We ran HSE on FrZnCrF6 [Imma] and found that its computed lowest direct bandgap is 5.41 eV and its computed energy gap including spin-orbit interaction is 5.39 eV.

When CsCeHgTe3 [Cmcm] is calculated with HSE, the computed lowest direct bandgap is 1.87 eV.

When Mg2SeBr2 [R-3m] is calculated with HSE, the computed lowest direct bandgap is 4.25 eV, the computed energy gap including spin-orbit interaction is 3.87 eV and the computed minimum vertical band gap in the presence of SOC is 4.10 eV.

We ran HSE on NbVRu2Sb2 [Pm] and found that its computed lowest direct bandgap is 1.25 eV, its computed energy gap including spin-orbit interaction is 1.01 eV and its computed minimum vertical band gap in the presence of SOC is 1.24 eV.

We ran HSE on K2Zn3RhF12 [C2/m] and found that its computed lowest direct bandgap is 1.46 eV.

We ran GW (G₀W₀@r2SCAN) on lithium peroxide (Li2O2) [Pnma] and found that its computed lowest direct bandgap is 7.28 eV, its QP weight at the VBM is 0.80 and its Z(CBM) is 0.82. When Li2O2 (P63/mmc) is measured, the optical gap is 3.0 eV (powder, 295 K, UV/Vis diffuse reflectance).

When Sr3In2As4 [C2/c] is calculated with HSE, the computed lowest direct bandgap is 1.23 eV and the computed energy gap including spin-orbit interaction is 1.20 eV.

When CdUF6 [Fm-3m] is calculated with HSE, the computed lowest direct bandgap is 3.54 eV.

We ran HSE on Ba2CuTeS5 [Cmc21] and found that its computed lowest direct bandgap is 1.16 eV and its computed energy gap including spin-orbit interaction is 1.08 eV.

We ran HSE on Cs3La(N3)6 [P-1] and found that its computed lowest direct bandgap is 5.09 eV and its computed energy gap including spin-orbit interaction is 5.01 eV.

When SrPu2Se4 [Cmcm] is calculated with r2SCAN+rVV10, the computed lowest direct bandgap is 0.66 eV and the computed energy gap including spin-orbit interaction is 0.32 eV.

We ran r²SCAN on Tl2CrTi2S6 [P-1] and found that its computed lowest direct bandgap is 0.24 eV and its computed energy gap including spin-orbit interaction is 0.23 eV.

When GdCu(SeO3)2Cl [P-1] is calculated with HSE, the computed lowest direct bandgap is 3.66 eV.

We ran HSE on C14H14O2S2 [C2/c] and found that its computed lowest direct bandgap is 4.00 eV and its computed energy gap including spin-orbit interaction is 3.95 eV.

When FeAs2O [Pmc21] is calculated with r2SCAN+rVV10, the computed lowest direct bandgap is 0.45 eV.

We ran HSE on NaPmSe2 [R-3m] (remark: 4f levels left out) and found that its computed lowest direct bandgap is 3.39 eV.